With PBEsol, we obtain for ThZn4 (No. 139) a ΔEf of -0.28 eV per atom. With HSE06, we obtain for Fr2NaAsBr6 (No. 225) a conduction-band effective mass of 0.40 m_e. Calculations on alpha-copper pyrovanadate(010) (10.2 Å film) with HISS (remark: not the ground state) yield a theoretical energy band gap of 3.56 eV. As measured, bulk Cu2V2O7 (Fdd2) has a band gap of 2.13 eV (powder, diffuse reflectance). Calculations on the (010) surface of Ga3Al2As3Sb2 (Cm) (4.1 Å film) with PBEsol yield an ionization potential (IP) of 5.17 eV. Calculations on Sn3Ge2C3 (No. 160) with revTPSS yield a ΔEf of 0.68 eV per atom. With CHGNet 0.3.0+D3(BJ) (machine-learned potential), we obtain for the (010) surface of Rb2LiVS4 (Fddd) (13.0 Å film) a surface formation energy of 0.27 J/m^2. Calculations on CoAuSn4 (No. 166) with PBEsol (remark: without LO-TO splitting) yield a highest Γ-point phonon frequency of 187 cm⁻¹. Calculations on a neutral boron interstitial in In3Sn (No. 123) (32-atom cell) with r²SCAN yield a N(E) within ~0.4 eV of EF of 0.447 states/eV per atom.